Sr3CaHf4O12 (space group Pm), Sr-site vacancy (V_{Sr}), site 1b at 0.5 0.5 0.44 / r2SCAN with HSE06 band edges / zero phonon line (electron capture at charge -1): 4.72 eV / relaxation energy (electron capture at charge -1): 1.22 eV / mean phonon energy (electron capture at charge -1): 50 meV / lower bound on the Huang Rhys factor (electron capture at charge -1): 24.3 / classical barrier to nonradiative capture (electron capture at charge -1): 2.50 eV / emission peak if radiative (electron capture at charge -1): 3.50 eV
NaUO2(BO3) (space group Pbcm), (101) surface, ending in 2 O (out of NaO3) over O (out of OB), B (out of OB), NaO (out of NaO3) and U, from the bulk band edges / HSE06 hybrid DFT / electron affinity: 4.10 eV
ZnWO4 (space group P2/c), O self-interstitial (O_{i}) / r2SCAN with HSE06 band edges (remark: further charges may be stable) / unpaired electrons (charge +1): 1 / unpaired electrons (charge 0): 0.00 / unpaired electrons (charge -2): 0.00
ReOF4(100) surface (space group C2/c), outermost layer 2 F, subsurface OF, from the bulk band edges / r2SCAN+rVV10 / electron affinity: 5.57 eV
(TaxNb1−x)2O5 (x = 0.125) (space group C2/c), randomly substituted solid solution / HSE06 hybrid DFT / theoretical band gap with spin-orbit coupling: 4.14 eV / theoretical least direct gap: 4.35 eV / theoretical gap bowing: 0.39 eV
ZrS3(102) surface (space group P2_1/m), outermost layer S, subsurface S, Zr, S, S, S and S, from the bulk band edges / r2SCAN+rVV10 / ionization energy: 6.10 eV
Magnéli phase V8O15(001) surface, outermost layer O, subsurface V2O, O and O / r2SCAN meta-GGA / surface energy: 1.21 J/m2
4H-SiC (space group P63mc), P on C's site next to vanadium (V, which isn't a vacancy) on Si's site / HSE06 hybrid DFT / transition level above valence band (+2/+1): 0.66 eV / transition level below conduction band (+2/+1): 2.48 eV / transition level above valence band (+1/0): 1.51 eV / transition level below conduction band (+1/0): 1.63 eV
AlN, Zr incorporated on the Al sublattice next to an Al-site vacancy (Zr_{Al}–V_{Al}) / HSE06 hybrid DFT / transition level above valence band (-1/-2): 2.42 eV / transition level below conduction band (-1/-2): 3.18 eV
Ag2CuAsO4 (space group P1), Mg on Cu's site / HSE06 hybrid DFT / transition level above valence band (+1/0): 0.99 eV / transition level below conduction band (+1/0): 0.11 eV
RbZn2(HPO4)(PO4) (space group P-1) / r2SCAN meta-GGA / volume: 14.8 Å³/atom; vs experimental value: volume 14.92 Å³/atom (298 K, diffraction)
VxTi1−xN (x = 0.25) (space group Fm-3m), randomly substituted solid solution / r2SCAN meta-GGA / mean nearest neighbour distances (V–N): 2.11 Å / mean nearest neighbour distances (Ti–N): 2.11 Å
V3As2 (space group P4/m), neutral As-site vacancy (v_{As}), site 4j at 0.09 0.25 0, As-rich / r2SCAN meta-GGA / unrelaxed formation energy: 3.77 eV / change of net moment: -1.5 μB
MoSeS (space group P63/mmc), random alloy / r2SCAN+rVV10 / volume: 19.4 Å³/atom
PuRuB2(100) surface (space group Pnma), outermost layer Ru, subsurface 2 B / r2SCAN meta-GGA / surface energy: 2.26 J/m2
HfZrO4 (space group Pc), La on Zr's site next to Ti on Hf's site, an ordered alloy / HSE06 hybrid DFT (remark: the host may rearrange around La_Zr–Ti_Hf(+1)) / net spin moment (charge +1): 2 μB